DFT results

With r²SCAN+U, we obtain for CrB₄O₆N [P6₃/m] a cell volume per atom of 9 Å³/atom.
With r²SCAN, we obtain for Ga₂CaO₄ [P2/m] a cell volume per atom of 12 Å³/atom. Experimentally, Ga2CaO4 (P21/c) has a volume of 13.29 Å³/atom (diffraction).
Calculations on CaMgSi2As4 [I-4] with r²SCAN yield a cell volume per atom of 24 Å³/atom.
With HSE06, we obtain for Sn2IrO6 [P42/mnm] a cell volume per atom of 12 Å³/atom.